DFT (PBEsol) predicts that barium monosilicide (No. 63) has a unit cell dimension a of 4.938 Å, a b-axis lattice constant of 11.94 Å, a lattice constant c of 4.074 Å, a density ρ of 4.573 g/cc and an avg. NN distance r_NN of 2.907 Å. When it is measured, a = 5.028, b = 11.929, c = 4.131 Å (diffraction, on the paper's own axes) and the density is 4.433 g/cm³ (X-ray). DFT (PBEsol) predicts that Ta2NbN3 (R32) (+3.6% biaxial strain in the (0001) plane) has an E(ε) − E(0) of 63.91 meV per atom and a mean in-plane normal stress in the tension-positive convention of 25.26 GPa. DFT-LDA predicts that zinc-blende CdS (F-43m) (-2.25% biaxial strain in the (111) plane) has a harmonic mean of the directional hole effective masses of 0.284 m_0, an E(ε) − E(0) of 8.232 meV per atom and a mean in-plane normal stress in the tension-positive convention of -2.457 GPa. Measurements on unstrained CdS (wurtzite, zincblende) find a hole mass of 0.8 m_e (300 K). DFT (PBEsol) gives CsAu3Te2 (No. 164) a harmonic mean of the directional hole effective masses of 0.606 m_0, a G_H of 5.39 GPa, a Young's modulus E in the Hill approximation of 14.09 GPa, an elastic constant C11 of 21.49 GPa and an elastic constant C12 of 9.73 GPa. DFT (PBE) predicts that cubic Laves phase HfW2 has a cell volume per atom of 18.4 A^3/atom. Experimentally, HfW2 (Fd-3m) has a volume of 18.16 Å³/atom (diffraction). DFT-LDA gives BSb (F-43m) a m_e* of 0.32 m_0. DFT (PBEsol) predicts that Ta3Ru2Al (No. 123) has a cell volume per atom of 16.0 A^3/atom. MACE-MPA-0 (machine-learned potential) gives MoW7 (No. 229) a formation energy from the elements of 0.00 eV/atom. WC gives TiRuCN (No. 123) an electronic DOS in a window of about ±0.2 eV centered on the Fermi energy of 0.843 states/eV per atom, an average v_F of 3.377 10⁵ m/s, a DOS spin polarization near E_F of -6.83 % and a largest local magnetic moment (spin contribution) of 0.166 μ_B. r2SCAN meta-GGA gives cristobalite-type boron orthophosphate (No. 82) a unit cell dimension a of 4.355 Å, a lattice constant c of 6.662 Å, a density ρ of 2.781 g/cc and an avg. NN distance r_NN of 1.474 Å. When BPO4 (I-4) is measured, a = 4.332, c = 6.64 Å (high-cristobalite type, X-ray diffraction) and the density is 2.804 g/cm³ (tetragonal, X-ray density, grown by chemical transport). DFT (PBEsol) predicts that B2 RhY has a cell volume per atom of 19.4 A^3/atom. When it is measured, the volume is 19.77 Å³/atom (diffraction). DFT (PBEsol) gives matlockite-type BaFBr a unit cell dimension a of 4.455 Å, a lattice constant c of 7.381 Å, a density ρ of 5.355 g/cc and an avg. NN distance r_NN of 2.882 Å. In the lab, it shows a = 4.508, c = 7.441 Å (PbFCl type, single crystal, X-ray diffraction) and a density of 4.96 g/cm³ (291 K).